{"formula": "HfTiN2", "sg": "R-3m", "xc": "r²SCAN+rVV10, at 300 K with vibrations", "r2SCAN volume at room temperature including vibrational effects [Å³ per atom]": 10.64}
{"formula": "GaZnAsS", "sg": "R3m", "xc": "DD-r²SCANH with spin-orbit coupling", "DD-r²SCANH direct–fundamental gap difference Eg,dir − Eg [eV]": 0.00}
{"formula": "Cu6TaNbS8", "sg": "P-4m2", "xc": "r²SCAN", "magnetic moment per atom [μ_B/atom]": 0.0}
{"formula": "Ga16Ge7CS8", "sg": "I-4", "xc": "r²SCANh", "ΔEf [eV atom⁻¹]": -0.4}
{"formula": "Ag3Pd4", "sg": "C2/m", "xc": "r²SCAN", "ΔEf [eV atom⁻¹]": -0.1}
{"formula": "ordered Hg0.25Cd0.75", "sg": "P6_3/mmc", "xc": "a learned potential, on slabs that it relaxed and DFT didn't", "average surface energy of the equilibrium crystal shape from slabs relaxed with a machine-learned potential rather than DFT [J m-2]": 0.65, "fractional contribution of the dominant facet family to the Wulff surface area, using MLFF-relaxed rather than DFT-relaxed slabs [%]": 35, "flatness of the Wulff construction from slabs optimized with a machine-learned interatomic potential and not with DFT": 1.37, "equilibrium crystal shape (ECS) elongation from MLFF-relaxed slabs without DFT relaxation": 1, "sphericity of the equilibrium crystal shape from slabs relaxed with a machine-learning potential rather than DFT": 0.92}
{"formula": "In2Li2SiSe6", "sg": "Cc", "case": "(0 1 0) facet", "xc": "r²SCAN+rVV10", "depth of the conduction band minimum below the vacuum level in semilocal DFT [eV]": 4.51, "semi-local DFT ionization potential (IP) [eV]": 6.44}
{"formula": "GaCuTeSe", "sg": "I2_12_12_1", "xc": "HSE", "calculated Eg [eV]": 1.2, "lab value": "GaCuTeSe (I-42d): band gap 1.4 eV (film, optical transmittance and reflectance)"}
{"formula": "Pd2Ca2Sb", "sg": "C2/c", "case": "(1 1 -1) facet", "xc": "r²SCAN", "hydrogen adsorption energy calculated with the r²SCAN functional [eV]": -0.58}
{"formula": "rhombohedral AlF3", "xc": "r²SCAN", "K0 [GPa]": 47, "lab value": "bulk modulus 53.06 GPa (powder, 295 K, diamond-anvil X-ray diffraction)"}
{"formula": "NiTaRb2S4", "sg": "C2/c", "xc": "r²SCAN+rVV10", "ΔEf [eV atom⁻¹]": -1.2}
{"formula": "Ta2CBi", "sg": "P6_3/mmc", "xc": "r²SCAN", "density [g cm⁻³]": 14.48, "cohesive energy [eV atom⁻¹]": 6.59, "density of states at the Fermi level [per eV per atom]": 0.559}
{"formula": "Co3Ni", "sg": "P63/mmc", "case": "interstitial Al", "xc": "r²SCAN", "remark": "with one Co atom pushed out of its site, sensitive to the k-mesh", "single-Al insertion potential [V]": -1.15}
{"formula": "Fe4Cr", "sg": "Fmmm", "case": "(0 1 1) facet", "xc": "r²SCAN", "surface energy per unit area [J m-2]": 2.3}
{"formula": "InCaSb", "sg": "Cmcm", "xc": "r²SCAN+rVV10", "minimum site-exchange energy of two unlike atoms [eV]": 1.89}
{"formula": "Mo4Nb3Ti2", "sg": "I4/mmm", "case": "(1 0 9) facet", "xc": "r²SCAN", "surface energy per unit area [J m-2]": 2.4}